Simulation summary

Compound, Symmetry, Case, expt., Theory, Remark, Result
Ta2Se, "P4/nmm, #129", (001)-plane biaxial strain: -3%, "unstrained Ta2Se (P4/nmm): a = 3.375, c = 9.832 Å", r2SCAN+D3(BJ), -, lattice constant a 3.263 Å; lattice constant c 10.21 Å; density 13.47 g/cm³; mean distance to the nearest neighbour 2.685 Å; shortest distance from Se to its first shell of neighbours 2.630 Å; longest distance from Se to its first shell of neighbours 2.924 Å
CTe2, Ibam, started as Ibam, -, r2SCAN+rVV10, -, lattice constant a 6.443 Å; lattice constant b 8.576 Å; lattice constant c 7.224 Å; density 4.447 g/cm³; mean distance to the nearest neighbour 1.909 Å; shortest distance from Te to another atom 1.909 Å
MnFePtNi, "Pmmm, #47", (001)-plane biaxial strain: +1.5%, -, GGA-PBEsol, -, lattice constant a 3.694 Å; lattice constant b 3.716 Å; lattice constant c 3.623 Å; density 12.17 g/cm³; mean distance to the nearest neighbour 2.587 Å; shortest distance from Pt to its first shell of neighbours 2.587 Å
Ni2Mo3O8, P63mc, -1% uniaxial strain along [0001], "unstrained Ni2Mo3O8 (P63mc): a = 5.747, c = 9.863 Å (15 K, neutron powder diffraction)", r²SCAN, doubtful: a label or description may not fit the structure that was computed, lattice constant a 5.768 Å; lattice constant c 10.02 Å; density 6.135 g/cm³; mean distance to the nearest neighbour 1.953 Å; shortest distance from Mo to its first shell of neighbours 1.998 Å; longest distance from Mo to its first shell of neighbours 2.070 Å
LaCu3O4, "Pm-3n, #223", under an applied pressure of 4 GPa, -, r²SCAN, -, lattice constant a 5.698 Å; density 7.066 g/cm³; mean distance to the nearest neighbour 2.071 Å; shortest distance from La to its first shell of neighbours 2.467 Å; longest distance from La to its first shell of neighbours 2.467 Å; change in volume -2.278 %
Fe5CoNi, "R3m, #160", -, -, GGA-PBEsol, doubtful, lattice constant a 2.424 Å; lattice constant c 41.87 Å; density 9.277 g/cm³; mean distance to the nearest neighbour 2.420 Å; shortest distance from Co to its first shell of neighbours 2.424 Å; longest distance from Co to its first shell of neighbours 2.468 Å
Pb3CdSe4, "I4/mmm, #139", under an applied pressure of 8 GPa, -, r²SCAN, -, lattice constant a 5.862 Å; lattice constant c 11.59 Å; density 8.754 g/cm³; mean distance to the nearest neighbour 2.839 Å; shortest distance from Pb to its first shell of neighbours 2.897 Å; longest distance from Pb to its first shell of neighbours 3.066 Å
SrN6, "Fddd, #70", -, "a = 6.12, b = 11.546, c = 11.826 Å (single crystal, single-crystal X-ray diffraction, on the paper's own axes), density = 2.73 g/cm³", r²SCAN, -, lattice constant a 6.121 Å; lattice constant b 11.59 Å; lattice constant c 11.76 Å; density 2.733 g/cm³; mean distance to the nearest neighbour 1.391 Å
Fe3CoPt2, "P2/m, #10", (010)-plane biaxial strain: -1.2%, -, GGA-PBEsol, -, lattice constant a 4.342 Å; lattice constant b 2.741 Å; lattice constant c 6.321 Å; density 13.71 g/cm³; mean distance to the nearest neighbour 2.457 Å; shortest distance from Pt to its first shell of neighbours 2.575 Å
Fe4PtPdNi2, "Cmmm, #65", under an applied pressure of 5 GPa, -, GGA-PBEsol, -, lattice constant a 5.159 Å; lattice constant b 10.23 Å; lattice constant c 3.583 Å; density 11.28 g/cm³; mean distance to the nearest neighbour 2.459 Å; shortest distance from Pt to its first shell of neighbours 2.559 Å
RbRuS2, "C2/c, #15", under an applied pressure of 1.5 GPa, -, r²SCAN, -, lattice constant a 7.031 Å; lattice constant b 11.23 Å; lattice constant c 5.449 Å; density 4.202 g/cm³; mean distance to the nearest neighbour 2.514 Å
SnH2F2, "C2/c, #15", -, -, r2SCAN+D3(BJ), doubtful, lattice constant a 8.327 Å; lattice constant b 4.438 Å; shortest distance from F to its first shell of neighbours 2.091 Å; longest distance from F to its first shell of neighbours 2.091 Å
Ti2CrCoPt2Al2, "P-4m2, #115", -, -, GGA-PBEsol, -, lattice constant a 4.243 Å; lattice constant c 6.044 Å; density 9.932 g/cm³; mean distance to the nearest neighbour 2.594 Å
KAlSe2, "I-42d, #122", under an applied pressure of 2 GPa, -, HSE, -, lattice constant a 7.158 Å; lattice constant c 8.424 Å; density 3.447 g/cm³; mean distance to the nearest neighbour 2.579 Å; shortest distance from K to its first shell of neighbours 3.196 Å; longest distance from K to its first shell of neighbours 3.196 Å
PtPd5As, P4/mmm, -0.75% biaxial strain in the (001) plane, -, r²SCAN, -, lattice constant a 3.930 Å; lattice constant c 7.076 Å; density 12.19 g/cm³; mean distance to the nearest neighbour 2.562 Å; shortest distance from As to its first shell of neighbours 2.476 Å; longest distance from As to its first shell of neighbours 2.476 Å
BaSrTiRuO6, "F-43m, #216", under uniaxial strain of +3% in the [111] direction, -, r²SCAN, -, lattice constant a 7.956 Å; density 6.203 g/cm³; mean distance to the nearest neighbour 2.140 Å; shortest distance from Ti to its first shell of neighbours 1.978 Å; longest distance from Ti to its first shell of neighbours 1.978 Å; mean transverse strain -0.768 %
ordered PbS0.625Se0.125Te0.25, "P2/m, #10", under uniaxial strain of +3% in the [001] direction, -, HSE, -, lattice constant a 7.461 Å; lattice constant b 4.287 Å; lattice constant c 14.81 Å; density 7.663 g/cm³; mean distance to the nearest neighbour 3.022 Å; shortest distance from S to its first shell of neighbours 2.975 Å
Pt5Cu3, "Cmmm, #65", -, -, r²SCAN, -, lattice constant a 7.462 Å; lattice constant b 7.776 Å; lattice constant c 3.856 Å; density 17.30 g/cm³; mean distance to the nearest neighbour 2.659 Å
C6H4F8N2O6, "P-1, #2", under an applied pressure of 0.5 GPa, -, HSE06+D3, -, lattice constant a 4.943 Å; lattice constant b 6.255 Å; lattice constant c 8.907 Å; density 2.170 g/cm³; mean distance to the nearest neighbour 1.259 Å; shortest distance from H to its first shell of neighbours 1.088 Å
ordered Ag2FeSnSe3.5S0.5, "Pm, #6", -, -, r²SCAN, -, lattice constant a 6.883 Å; lattice constant b 8.192 Å; lattice constant c 7.332 Å; density 5.484 g/cm³; mean distance to the nearest neighbour 2.465 Å; β of the conventional cell 90.44 °
Rb3AlF6, "I4/m, #87", -, -, HSE, -, lattice constant a 6.263 Å; lattice constant c 9.041 Å; density 3.722 g/cm³; mean distance to the nearest neighbour 2.124 Å
Zr2Si, I4/mcm, -, "a = 6.568 Å (CuAl2 type), density = 6 g/cm³ (C16)", r²SCAN, -, lattice constant a 6.632 Å; lattice constant c 5.292 Å; density 6.008 g/cm³; mean distance to the nearest neighbour 2.768 Å; shortest distance from Si to its first shell of neighbours 2.646 Å; longest distance from Si to its first shell of neighbours 2.829 Å
ordered Cd0.4Zn0.6S0.6Se0.4, "R3m, #160", under uniaxial strain of +1.6% in the [0001] direction, -, GGA-PBEsol, -, lattice constant a 3.975 Å; lattice constant c 50.05 Å; density 4.910 g/cm³; mean distance to the nearest neighbour 2.399 Å; shortest distance from Zn to its first shell of neighbours 2.321 Å; longest distance from Zn to its first shell of neighbours 2.455 Å
Ti3Co13, "P-6m2, #187", under an applied pressure of 4 GPa, -, r²SCAN, doubtful, lattice constant a 5.001 Å; lattice constant c 8.264 Å; density 8.438 g/cm³; mean distance to the nearest neighbour 2.434 Å; shortest distance from Ti to its first shell of neighbours 2.437 Å; longest distance from Ti to its first shell of neighbours 2.665 Å
Pd3S, "Cmcm, #63", (010)-plane biaxial strain: -1%, unstrained Pd3S (Ama2): density = 9.58 g/cm³ (single crystal), r²SCAN, -, lattice constant a 7.285 Å; lattice constant b 5.405 Å; lattice constant c 6.343 Å; density 9.343 g/cm³; mean distance to the nearest neighbour 2.323 Å; shortest distance from Pd to its first shell of neighbours 2.303 Å
Fe5Co2Ni, "I4/mmm, #139", -, -, r²SCAN, -, lattice constant a 5.684 Å; lattice constant c 5.688 Å; density 8.238 g/cm³; mean distance to the nearest neighbour 2.462 Å; shortest distance from Ni to its first shell of neighbours 2.462 Å; longest distance from Ni to its first shell of neighbours 2.462 Å
MoW2Se3Te3, P3m1, at 3 GPa, -, r2SCAN+rVV10, -, lattice constant a 3.390 Å; lattice constant c 19.82 Å; density 9.120 g/cm³; mean distance to the nearest neighbour 2.618 Å; shortest distance from Te to its first shell of neighbours 2.709 Å; longest distance from Te to its first shell of neighbours 2.737 Å
PdCu3Au, Cm, at 12 GPa, -, r²SCAN, -, lattice constant a 8.073 Å; lattice constant b 3.756 Å; lattice constant c 5.701 Å; density 12.93 g/cm³; mean distance to the nearest neighbour 2.541 Å; shortest distance from Au to its first shell of neighbours 2.556 Å
Ba2HfSTe2Se, "Immm, #71", (010)-plane biaxial strain: +1.6%, -, HSE, -, lattice constant a 5.045 Å; lattice constant b 5.160 Å; lattice constant c 17.81 Å; density 5.869 g/cm³; mean distance to the nearest neighbour 2.916 Å; shortest distance from S to its first shell of neighbours 2.522 Å
VO2, "Cmcm, #63", (001)-plane biaxial strain: +0.75%, -, r²SCAN, -, lattice constant a 5.652 Å; lattice constant b 8.344 Å
Ga2Al4P3Sb3, "P-4m2, #115", "P-4m2 site ordering, fraction of unlike pairs = 22%", -, HSE, -, lattice constant a 4.102 Å; lattice constant c 17.48 Å; density 3.982 g/cm³; mean distance to the nearest neighbour 2.472 Å
FeCoPd4Ni5, Cm, +1.5% biaxial strain in the (001) plane, -, GGA-PBEsol, -, lattice constant a 13.30 Å; lattice constant b 3.702 Å; lattice constant c 5.699 Å; density 10.23 g/cm³; mean distance to the nearest neighbour 2.476 Å; shortest distance from Co to its first shell of neighbours 2.445 Å